First-principles data

## Pd5CaSe [P4/mmm], In substituting for Ca, 1 in 4
r2SCAN meta-GGA results
substitution energy: 0.17 eV

## zinc blende Sn0.5Ge0.5, (110) surface, H-terminated 11.0 Å slab
DFT (PBE) results
surface energy relative to the bulk and H2 molecules: 0.416 J/m²

## rock-salt ScN [Fm-3m]
RPBE results
bulk modulus: 186 GPa
expt.: bulk modulus 221 GPa (powder, synchrotron XRD in a diamond anvil cell to 53.9 GPa)

## kyanite (Al2SiO5) [P-1], neutral missing O atom (site 5 of 10), supercell size: 32 atoms, reference: pure elements
MACE-MPA-0 (machine-learned potential) results
formation energy: 7.40 eV

## antimony(III) selenide (Sb2Se3) [Pnma], isolated sheet, 1L
RPBE+D3(BJ) results
calculated smallest direct gap: 0.897 eV
expt.: bulk Sb2Se3 (orthorhombic, Pnma): smallest direct gap 1.17 eV (298 K)

## CsCl-type MgAu, (110) surface, 18.7-Å-thick slab
DFT (PBE) results
work function: 4.10 eV

## Ga10Sb7PAs2 [Pm]
DFT (PBEsol) results
mean distance from P to its 4 nearest neighbours: 2.436 Å
mean distance from Sb to its 4 nearest neighbours: 2.623 Å

## CsTaTe3 [P63/mmc], (10-10) surface, 6.9 Å film
DFT (PBEsol) results
density of states within about 0.2 eV of the Fermi level: 0.374 states/eV per atom

## CdTaVO6 [Cm]
DFT (PBEsol) results
formation energy: -2.33 eV per atom

## aluminum arsenide (AlAs), (110) surface, 4.1-Å-thick slab
RPBE results
electron affinity: 3.39 eV
expt.: AlAs (zincblende, F-43m): electron affinity 3.5 eV (298 K)

## Ga2AlNP2 [P3m1]
DFT (PBEsol) results
volume: 17.2 Å³ per atom

## MnCo [P-6m2]
DFT (PBE) results
remark: doubtful: it includes the strain energy of another functional's geometry
formation energy: 0.06 eV per atom